PET-OMAD-S (machine-learned potential) run on HfN (space group P63mc) finished: cell volume per atom = 14 Å3/atom [observed: HfN (Fm-3m): volume = 11.53 Å³/atom (diffraction)]
r2SCAN meta-GGA run on LaYO3 (space group P3m1) finished: cell volume per atom = 15 Å3/atom
PBE+SOC run on InS, sheet, -1.5% in-plane uniaxial strain perpendicular to the shortest lattice vector finished: EA = 4.0 eV
r2SCAN meta-GGA run on LaYAl2O6 (space group Imm2) finished: enthalpy of formation = -3.6 eV atom⁻¹
r2SCAN meta-GGA run on KLaHf2O6 (space group P4/mmm) finished: cell volume per atom = 14 Å3/atom
vdW-DF2 run on Li2CuS2 (space group P-4m2), P-4m2 ordering, 100% unlike pairs finished: cell volume per atom = 19 Å3/atom
DFT (PBEsol) run on PdNi (space group R-3m) finished: cell volume per atom = 13 Å3/atom
MACE-MPA-0 (machine-learned potential) run on InGaSSe, sheet, uniaxially strained in-plane by +4.8%, normal to a shortest lattice vector, remaining dimensions unchanged finished: energy relative to the unstrained structure = 13.10 meV atom⁻¹, 2D uniaxial stress σ (positive in tension) = 2.554 N/m
PET-OMat-S (machine-learned potential) run on SnGe (space group F-43m), (110) plane strained biaxially by -1% finished: energy relative to the unstrained structure = 1.811 meV atom⁻¹, average of the two in-plane principal stresses (tension taken as positive) = -0.985 GPa
GFN1-xTB (tight binding) run on 2H-WS2 (space group P6_3/mmc), P = 0.5 GPa finished: cell volume per atom = 17 Å3/atom [observed: WS2 (P63/mmc) at ambient pressure: volume = 17.68 Å³/atom (diffraction)]
r2SCAN meta-GGA run on Sc2AlP3 (space group P-6m2) finished: lattice constant a = 3.681 angstrom, c-axis lattice parameter = 9.373 angstrom, mass density = 3.168 g/cm3, nearest-neighbor distance averaged over all atoms = 2.624 angstrom, shortest Al–X distance (X in the first shell) = 2.588 angstrom, distance from Al to its farthest first-shell neighbor = 2.588 angstrom
GFN1-xTB (tight binding) run on BAs (space group P6_3/mmc), [11-20] axis strained uniaxially by +3% finished: cell volume per atom = 17 Å3/atom [observed: unstrained BAs (F-43m): volume = 13.63 Å³/atom (diffraction)]